First-principles data

Task: estimate the r2SCAN result for TiHfO4 (P21/c).
Answer: relative total energy (P-4m2 phase taken as zero) -88.77 meV per atom

Task: estimate the MACE-MPA-0 (machine-learned potential) result for L11 PdPt (under 3 GPa pressure).
Answer: V/N 15.2 A^3/atom

Task: estimate the PBE result for CoCu3SnP10 (R3m).
Answer: largest local spin magnetic moment μ_spin 0.810 μB

Task: estimate the PET-OMAD-S (machine-learned potential) result for Ti3Bi (P63/mmc) (+1% biaxial strain in the (0001) plane).
Answer: strain energy 1.992 meV per atom and mean in-plane stress σ_∥ (positive = tensile) 1.694 GPa

Task: estimate the MACE-MPA-0 (machine-learned potential) result for Sn2Cu3Ni3 (Pm) (+0.75% [001] uniaxial strain).
Answer: V/N 13.6 A^3/atom

Q: What does PET-OMAD-S (machine-learned potential) give for YGaBN3 (P3m1)?
A: The lowest optical phonon frequency at Γ (imaginary shown as negative) is -229.6 1/cm.

Q: What does PET-MAD-S 1.6 (machine-learned potential) give for Al3GaInAs5 (R3m)?
A: The stiffness matrix element C44 is 32.25 GPa, the isotropic Poisson ratio (VRH) is 0.262, the empirically predicted hardness H_V is 5.492 GPa, the polycrystalline longitudinal sound velocity is 5.044 km/s, the polycrystalline transverse sound velocity is 2.863 km/s and the Debye characteristic temperature from elastic data is 328.8 K.

Q: What does PBE give for SnSiC2 (P63mc)?
A: The cell parameter a is 3.346 Å, the unit-cell parameter c is 11.01 Å, the calculated density is 5.313 g/cm^3 and the average nearest-neighbor distance ⟨d_NN⟩ is 1.963 Å.

Task: estimate the PBE+D3(BJ) result for Ga4TeSeS2 (P3m1).
Answer: stiffness matrix element C44 10.30 GPa

Task: estimate the PBEsol result for cubic HfPbO3 (Pm-3m) (under 6 GPa pressure).
Answer: V/N 13.6 A^3/atom
Measurements on HfPbO3 (Pbam) at ambient pressure find a volume of 14.12 Å³/atom (diffraction).

Q: What does PET-MAD-S 1.6 (machine-learned potential) give for Hf3P2S3 (P-62m) (remark: without LO-TO splitting)?
A: The highest optical phonon frequency at Γ is 403 1/cm.

Q: What does PBE give for CoAs6Te2 (P-62m)?
A: The formation energy per atom is 0.24 eV per atom.